| Crystal | Space group | System | Theory | Remark | Result | observed |
|---|---|---|---|---|---|---|
| Cu6AsN | Fm-3m | - | r2SCAN | doubtful | relative permittivity ε_r (electronic contribution, averaged over directions) 9.361; orientationally averaged refractive index in the long-wavelength limit 3.060 | - |
| CsKH₂S₂ | Pm, no. 6 | - | r2SCAN | - | relative permittivity ε_r (electronic contribution, averaged over directions) 2.689; orientationally averaged refractive index in the long-wavelength limit 1.640 | - |
| CsKH2O2 | P1 | - | r2SCAN | - | relative permittivity ε_r (electronic contribution, averaged over directions) 2.531; orientationally averaged refractive index in the long-wavelength limit 1.591 | - |
| cubic In₂Ge₂O₇ | - | - | r2SCAN | - | relative permittivity ε_r (electronic contribution, averaged over directions) 4.295; orientationally averaged refractive index in the long-wavelength limit 2.072; birefringence (n_e − n_o) 0.000 | - |
| Na₂CuAg₃Cl₆ | C2, no. 5 | (100)-plane biaxial strain: -1.2% | PBEsol | doubtful | relative permittivity ε_r (electronic contribution, averaged over directions) 3.577; orientationally averaged refractive index in the long-wavelength limit 1.891 | - |
| Li₂MgZnSb₂ | P-4m2, no. 115 | - | PBEsol | doubtful | relative permittivity ε_r (electronic contribution, averaged over directions) 12.05; orientationally averaged refractive index in the long-wavelength limit 3.471 | - |
| Rb₃ScCl₆ | R-3, no. 148 | - | PBEsol | - | relative permittivity ε_r (electronic contribution, averaged over directions) 2.647; orientationally averaged refractive index in the long-wavelength limit 1.627; birefringence (n_e − n_o) 0.014 | - |
| BaCaLaNbO₆ | Cm, no. 8 | - | r²SCAN+D3(BJ)-ATM | - | relative permittivity ε_r (electronic contribution, averaged over directions) 4.432; orientationally averaged refractive index in the long-wavelength limit 2.105 | - |
| BaSrMgMoO₆ | F-43m, no. 216 | - | r2SCAN | - | relative permittivity ε_r (electronic contribution, averaged over directions) 4.473; orientationally averaged refractive index in the long-wavelength limit 2.115; birefringence (n_e − n_o) 0.000 | - |
| Ba3BrCl5 | Amm2 | - | r2SCAN | - | relative permittivity ε_r (electronic contribution, averaged over directions) 3.120; orientationally averaged refractive index in the long-wavelength limit 1.766 | - |
| InGa₃P₄ | Pm, no. 6 | - | PBEsol | doubtful | relative permittivity ε_r (electronic contribution, averaged over directions) 10.60; orientationally averaged refractive index in the long-wavelength limit 3.256 | - |
| SnF₃ | Fm-3m, no. 225 | - | PBEsol | - | relative permittivity ε_r (electronic contribution, averaged over directions) 2.668; orientationally averaged refractive index in the long-wavelength limit 1.633; birefringence (n_e − n_o) 0.000; lowest ω_opt(Γ) (< 0 if imaginary) -36.35 cm-1 | - |
| CdAl₄O₇ | C2/c, no. 15 | - | r²SCAN+D4 | - | relative permittivity ε_r (electronic contribution, averaged over directions) 2.861; orientationally averaged refractive index in the long-wavelength limit 1.692 | - |
| MgHgZn₂S₄ | R3m, no. 160 | - | PBEsol | doubtful | relative permittivity ε_r (electronic contribution, averaged over directions) 6.448; orientationally averaged refractive index in the long-wavelength limit 2.539 | - |
| K₂Li₄AsSb | Pmm2, no. 25 | - | PBEsol | doubtful | relative permittivity ε_r (electronic contribution, averaged over directions) 6.589; orientationally averaged refractive index in the long-wavelength limit 2.567 | - |
| Fr3ScF6 | I4/m | - | r2SCAN | - | relative permittivity ε_r (electronic contribution, averaged over directions) 2.366; orientationally averaged refractive index in the long-wavelength limit 1.538; birefringence (n_e − n_o) 0.008 | - |
| K4GaI5 | I4 | - | PBEsol | - | relative permittivity ε_r (electronic contribution, averaged over directions) 3.576; orientationally averaged refractive index in the long-wavelength limit 1.891; birefringence (n_e − n_o) 0.025 | - |
| CO₂ | C2, no. 5 | - | r²SCAN+D3(BJ) | - | relative permittivity ε_r (electronic contribution, averaged over directions) 2.690; orientationally averaged refractive index in the long-wavelength limit 1.640 | CO2 (cubic): refractive index 1.4 (at 589 nm, solid CO2) |
| SrLa2F8 | C2/m | - | r2SCAN | - | relative permittivity ε_r (electronic contribution, averaged over directions) 2.478; orientationally averaged refractive index in the long-wavelength limit 1.574 | - |
| Li₂ZnIn₂Se₄S | Cm, no. 8 | - | PBEsol | - | relative permittivity ε_r (electronic contribution, averaged over directions) 6.343; orientationally averaged refractive index in the long-wavelength limit 2.518 | - |
| chalcopyrite AgGaS₂ | I-42d, no. 122 | [001] axis strained uniaxially by +1.5% | LDA | doubtful | relative permittivity ε_r (electronic contribution, averaged over directions) 7.774; orientationally averaged refractive index in the long-wavelength limit 2.788 | unstrained AgGaS2 (I-42d): electronic permittivity 5.7 (optical reflectivity); unstrained AgGaS2 (chalcopyrite, I-42d): refractive index 2.4 (mid-infrared) |
| MgAg₂SiS₄ | Pmn2₁, no. 31 | - | PBEsol | - | relative permittivity ε_r (electronic contribution, averaged over directions) 6.063; orientationally averaged refractive index in the long-wavelength limit 2.462 | - |
| RbCs₄F₅ | C2/m, no. 12 | - | r2SCAN | - | relative permittivity ε_r (electronic contribution, averaged over directions) 2.237; orientationally averaged refractive index in the long-wavelength limit 1.496 | - |
| Na₂TiF₆ | P-31m, no. 162 | - | AM05 | - | relative permittivity ε_r (electronic contribution, averaged over directions) 2.242; orientationally averaged refractive index in the long-wavelength limit 1.497; birefringence (n_e − n_o) 0.014 | Na2TiF6 (P321): refractive index 1.419 (at 589 nm, middle principal value) |